First-principles data

YPd2Ge2 (I4/mmm), -0.5% uniaxial strain along [100] / PBEsol / calculated band gap 0.0 eV
NaCaLaBr6 (P3), on the lattice of NaSrLaBr6 / HSE06 / calculated band gap 5.1 eV
rhombohedral lithium cyanamide (R-3m, rhombohedral) / HSE06 / calculated band gap 5.2 eV
RhPdO2 (R-3m) / PBEsol / calculated band gap 0.0 eV; vs lab value: band gap = 0 eV (metallic, no gap)